Calculated properties

- rhombohedral In₂PAs (R3m), cadmium substituting for indium (next to 1 As and 3 P), 1 in 14: PBE (remark: doubtful) unit-cell parameter c 21.06 Å, volumetric strain based on volume per atom -0.731 %
- monoclinic NiWO₄: LDA (remark: doubtful) unit-cell parameter c 4.839 Å, average nearest-neighbor distance 1.858 Å, smallest interatomic separation 1.795 Å [expt.: a = 4.599, c = 4.907 Å (monoclinic wolframite, diffraction, on the paper's own axes)]
- trigonal Cd₆S₃SeTe₂ (P3m1), indium substituting for cadmium (site 6 of 6), 1 in 18: PBEsol (remark: doubtful) unit-cell parameter c 21.15 Å, average distance from the dopant site to its 4 nearest neighbors 2.620 Å
- Ta8N5 (P4/mmm), Sb substituting for Ta (site 4 of 4), 12.5% Sb: PBEsol unit-cell parameter c 8.944 Å, average distance from the dopant site to its 4 nearest neighbors 2.238 Å, volumetric strain based on volume per atom 3.792 %
- tetragonal GaBi (P4/nmm), cadmium substituting for gallium, 25% Cd: PBE (remark: doubtful) unit-cell parameter c 5.171 Å
- orthorhombic Ga₂AlAs₃ (Imm2), tin substituting for arsenic (next to 1 Al and 3 Ga), under +0.75% of biaxial strain in the (001) plane, 1 in 15: PBEsol (remark: doubtful) unit-cell parameter c 5.688 Å
- Ir3Co8Ni3 (P3m1), Fe substituting for Co (site 2 of 8), 12.5% Fe: PBE (remark: doubtful) unit-cell parameter c 28.72 Å
- Na2ZnTaO4 (P-6m2): r²SCAN (remark: doubtful) unit-cell parameter c 10.25 Å
- trigonal CsKGeF₆ (P3m1): PBEsol (remark: doubtful) unit-cell parameter c 5.224 Å, average nearest-neighbor distance around Cs (CN = 12) 3.137 Å
- rhombohedral TlAl (R3̄m): PBEsol (remark: doubtful) unit-cell parameter c 15.09 Å
- monoclinic TeSe₅ (C2): PBE (remark: doubtful) unit-cell parameter c 7.836 Å
- ice VIII (H2O) (I41/amd), N substituting for O, 25% N: PBE+D3(BJ) unit-cell parameter c 7.128 Å, average distance from the dopant site to its 2 nearest neighbors 1.040 Å